With r²SCAN+rVV10, we obtain for Tl3Y5 [P63/mcm] a net magnetization of 0.00 μB/atom.

With r2SCAN, we obtain for Zr2N [P42/mnm] a density ρ of 6.74 g cm⁻³, an energy above the lowest-energy combination of other phases of -34 meV per atom, an atomization energy per atom of 6.77 eV/atom and a density of states at the Fermi energy of 0.43 per eV per atom.

With r²SCAN+rVV10, we obtain for the (010) face of MnPb15S48 [P1] a surface energy per unit area of 0.27 J m-2.

With HSE06, we obtain for ZrPbS3 [Pnma] a computed Eg of 2.02 eV.

Calculations on FeSrTeO6 [C2] with r²SCAN+U yield a bulk modulus K of 99 GPa.

With r²SCAN+rVV10, we obtain for the (110) face of Ta2SbO6F [Imma] (remark: the crystal distorts in a learned potential) a semi-local DFT electron affinity (EA) of 4.76 eV and a semilocal ionization energy of 7.31 eV.

With r2SCAN, we obtain for CdNa2Ge2Se6 [Cc] a volume per atom of 27.9 Å^3/atom. In the lab, CdNa2Ge2Se6 (Cc) shows a volume of 27.11 Å³/atom (296 K, diffraction).

Calculations on the (0001) face of PtTe2 [P-3m1] with BEEF-vdW, on RPBE's structures yield an E_ads(O) from BEEF-vdW of 2.10 eV, a ΔE_OOH* (BEEF-vdW) of 4.22 eV and a BEEF-vdW adsorption energy difference E_ads(O) − E_ads(OOH) of -2.13 eV.

Calculations on CdI2-type HfSe2 (temperature: 300, carriers: electrons, doping: 19) with phonons at Γ and the response to a field (r²SCAN+D4) yield a low-frequency dielectric constant used as input to AMSET of 31.4 and an effective PO phonon energy ħω_PO of 26 meV.

With a Pourbaix diagram (r²SCAN, with tabulated energies of ions and oxides), we obtain for MgZn4S5 [P3m1] (pH: 7) a thermodynamic driving force for aqueous decomposition at pH 7 and a potential of 1.23 V of 4.09 eV/atom, an atomic fraction lost to dissolution or gas evolution at pH 7 and 1.23 V (excluding O and H) of 100 % and a volume of O-bearing solid corrosion products normalized to the volume of material consumed (pH 7, 1.23 V) of 0.0.

Calculations on the (111) face of SnHf3O8 [P2] with r2SCAN (remark: with the H2O split) yield a ΔE_ads(H2O) at a metal/metalloid cation site of -2.14 eV and a cation-site adsorption energy of H2O relative to that of NH3 of -0.16 eV.

Calculations on CrAs [P63/mmc] with r²SCAN+rVV10 yield a computed Eg of 0.00 eV. In experiments on CrAs (Pnma), the band gap is 0 eV (a metal, no gap).

Calculations on a neutral Os vacancy in PaOs [Pm-3m] with r2SCAN yield a M_tot(with vacancy) − M_tot(pristine) of 0.00 μ_B.

With r2SCAN, we obtain for Lu5Si3 [P63/mcm] a computed Eg of 0.00 eV.

Calculations on the (110) face of Bi4O7 [P-1] with r2SCAN yield a surface energy per unit area of 0.46 J m-2.

With r²SCAN+rVV10, we obtain for Ne_i in ordered InAs0.5P0.5 [P-4m2] a binding energy for single-Ne insertion of -1.02 eV, a ΔV on adding one Ne atom of 8.8 Å3 and a change in the cell's net magnetic moment due to a single neon interstitial of 0.00 μ_B.